Computed values

Task: estimate the PET-OMat-S (machine-learned potential) result for alpha-nickel(II) sulfide (P6₃/mmc) ((0001) plane strained biaxially by +1.2%).
Answer: atomic volume 13.5 Å3/atom
When unstrained NiS (P63/mmc) is measured, the volume is 13.71 Å³/atom (300 K, diffraction).

Q: What does MEAM (force field) give for Fe (iron) (P4₁32)?
A: The atomic volume is 12.0 Å3/atom.
When Fe (Im-3m) is measured, the volume is 11.64 Å³/atom (10 K, diffraction).

Task: estimate the LDA result for AlGa₂ScN₄ (P4mm).
Answer: computed bandgap 0.75 eV

Q: What does GGA-PBEsol give for MnS₂ (manganese disulfide) (Fd-3m)?
A: The formation enthalpy is -0.58 eV per atom.
Experimentally, MnS2 (Pa-3) has a formation enthalpy of -53.5 kcal/mol (298 K).

Task: estimate the GGA-PBEsol result for NiAg (P4/mmm) (-2.4% strain applied along the [001] axis).
Answer: magnetization M 0.15 Bohr magnetons per atom

Q: What does LDA give for RbAgAu6S4 (Cm) (-2% uniaxial strain along [010])?
A: The computed bandgap is 0.91 eV.

Q: What does rSCAN give for Ti₄CN (I-4m2) ((001) plane strained biaxially by +1%, remaining dimensions unchanged)?
A: The D(E) averaged from about 0.2 eV below to about 0.2 eV above EF is 0.504 states/eV per atom, the strain energy is 3.825 meV/atom and the average in-plane stress (tensile positive) is 4.809 GPa.

Q: What does GGA-PBE give for Ti₃ZrO₈ (Cm)?
A: The lattice parameter along the a axis is 12.57 Å, the b lattice parameter is 3.827 Å, the unit-cell parameter c is 6.733 Å, the mass density is 3.891 g/cm3, the average nearest-neighbor distance is 1.892 Å and the β angle of the conventional unit cell is 107.0 degrees.

Q: What does vdW-DF-cx give for B2 LuAu (Pm-3m)?
A: The K0 is 123 GPa.

Task: estimate the GGA-PBEsol result for CuLiO (Cmcm).
Answer: mass density 3.829 g/cm3, average nearest-neighbor distance 1.833 Å, lattice parameter along the a axis 3.391 Å, b lattice parameter 9.153 Å, unit-cell parameter c 4.834 Å and d_min(Cu–any atom) 1.825 Å

Q: What does GGA-PBE give for Pb4S3Te (Cm)?
A: The formation enthalpy is -0.44 eV per atom.

Q: What does GGA-PBE give for LiCu3 (I4/mmm)?
A: The D(E) averaged from about 0.2 eV below to about 0.2 eV above EF is 0.310 states/eV per atom and the mean Fermi velocity ⟨vF⟩ is 8.879 10⁵ m/s.